Simulation summary

Q: What does DSH give for Sr2ZrHfO6 (C2/m)?
A: The theoretical minimum direct band gap is 6.830 eV.

Task: estimate the r²SCAN+SOC result for TaNb2Mo3 (I4/mmm, tetragonal) (I4/mmm order with 67% unlike pairs) (remark: doubtful: it includes the strain energy of another functional's geometry).
Answer: relative energy vs. P4/mmm ordering 0.765 meV/atom

Task: estimate the GAM result for CoPdZrSi2 (F222, orthorhombic) (F222 order).
Answer: average DOS within approximately ±0.4 eV of the Fermi level 0.631 states/eV per atom

Q: What does HSE03 give for Ti2Zr2S7Se (P3m1, trigonal)?
A: The theoretical bandgap energy is 0.45 eV.

Task: estimate the DFT-PBEsol result for AgC2N3 (Pnma, orthorhombic) (+1.5% biaxial strain in the (001) plane).
Answer: volume per atom 15.3 Å3/atom
As measured, unstrained AgC2N3 (Pnma) has a volume of 14.53 Å³/atom (diffraction).

Task: estimate the GFN1-xTB (tight binding) result for TaW7 (I4/mmm, tetragonal) (remark: without LO-TO splitting).
Answer: top zone-centre optical mode 228 1/cm

Task: estimate the r²SCAN+rVV10 result for Ca2CrO3I (P4/nmm, tetragonal) (remark: doubtful).
Answer: conduction-band effective mass 2.43 m₀

Task: estimate the PBEsol+DMFT result for Mn3B4 (Immm, orthorhombic).
Answer: largest long-lived d-shell local moment in the paramagnetic state 1.222 Bohr magnetons, largest unscreened (instantaneous) d-shell local moment 2.199 Bohr magnetons and quasiparticle mass renormalization 3.079

Task: estimate the TASK result for LaSeO (Cmce).
Answer: median photon energy of the optical transitions 6.932 eV

Task: estimate the HSEsol+SOC result for CoPtPd2Si5 (P3m1).
Answer: average DOS within approximately ±0.2 eV of the Fermi level 0.277 states/eV per atom

Q: What does DFT-HSE06 give for FeCo2Ir2ZnGa2 (Fmm2, orthorhombic)?
A: The theoretical bandgap energy is 0.00 eV.

Task: estimate the r²SCAN0 result for Zn2CdHg2Se2Te3 (P1, triclinic) (Cm order with 46% unlike pairs) (remark: doubtful: it includes the strain energy of another functional's geometry).
Answer: energy relative to the Cm ordering with 54% unlike pairs 0.648 meV/atom

Task: estimate the DFT-r2SCAN result for Sc3Pt2Ga (Immm, orthorhombic) (+0.5% biaxial strain in the (010) plane).
Answer: longest Ga bond length in the first coordination shell 3.571 Å and ε⊥ (normal to the (010) plane) -0.550 %

Q: What does rev-vdW-DF2 give for BiPOS2 (P4/nmm, tetragonal)?
A: The ΔEf is -0.58 eV atom⁻¹.

Task: estimate the DFT-HSE06 result for PdNiSi (P4/nmm, tetragonal).
Answer: volume per atom 12.5 Å3/atom

Q: What does DFT-PBEsol give for CoGe2 (C2/m, monoclinic) (+3% biaxial strain in the (001) plane)?
A: The theoretical bandgap energy is 0.00 eV.
When unstrained CoGe2 (phase not stated) is measured, the band gap is 0 eV (metallic, no gap).

Task: estimate the DFT-HSE06 result for In5SbAs4 (I4/mmm, tetragonal) (at 1 GPa).
Answer: theoretical bandgap energy 0.00 eV

Task: estimate the PET-MAD-S 1.6 (machine-learned potential) result for TiWCSi (R3m, rhombohedral).
Answer: volume per atom 12.9 Å3/atom

Task: estimate the rVV10 result for Ti5SSe9 (P3m1, trigonal).
Answer: ΔEf -1.12 eV atom⁻¹

Task: estimate the DFT-r2SCAN result for Pd3Cu7 (C2/m, monoclinic) (-1.2% uniaxial strain along [001]).
Answer: longest Cu bond length in the first coordination shell 2.674 Å and strain averaged over the two transverse directions 0.388 %

Q: What does r²SCAN+rVV10 give for MgSn5O6 (P4mm, tetragonal)?
A: The volume per atom is 17.3 Å3/atom.

Q: What does TASK give for AlGaSe2 (Cm, monoclinic) (remark: doubtful)?
A: The conduction-band effective mass is 0.50 m₀.

Q: What does GLLB-SC give for Cd4HgSTe4 (Cm, monoclinic)?
A: The conduction-band effective mass is 0.06 m₀.

Task: estimate the WC result for HgZnSSe (P6_3mc, hexagonal).
Answer: volume per atom 23.9 Å3/atom

Task: estimate the WC result for ScAgCd2 (Fm-3m).
Answer: theoretical bandgap energy 0.00 eV

Task: estimate the BEEF-vdW result for FeCu4S5 (I-4, tetragonal).
Answer: total magnetic moment per atom 0.21 μB/atom

Q: What does DFT-PBEsol give for BaSrAu2Sn (Cm, monoclinic)?
A: The average DOS within approximately ±0.4 eV of the Fermi level is 0.403 states/eV per atom and the energy relative to the Imm2 ordering with 100% unlike pairs is -2.986 meV/atom.

Task: estimate the DFT-r2SCAN result for Zr2AgNi3In2 (P-4m2, tetragonal).
Answer: ΔEf -0.34 eV atom⁻¹

Task: estimate the vdW-DF-C09 result for RbNa2Tl3I6 (C2/m, monoclinic).
Answer: conduction-band effective mass 0.38 m₀

Q: What does evGW0@r²SCAN give for chalcopyrite AgInSe2 (I-42d, tetragonal) (+2.4% uniaxial strain along [001])?
A: The theoretical minimum direct band gap is 0.719 eV and the median photon energy of the optical transitions is 4.650 eV.
Experimentally, unstrained AgInSe2 (chalcopyrite, I-42d) has a band gap of 1.24 eV (300 K).

Q: What does DFT-PBEsol give for PdAuGa2 (P4/mmm, tetragonal)?
A: The volume per atom is 15.4 Å3/atom.

Task: estimate the LAK result for La2RhPt3Sn4 (P-4m2, tetragonal) (at 4 GPa).
Answer: average DOS within approximately ±0.2 eV of the Fermi level 0.542 states/eV per atom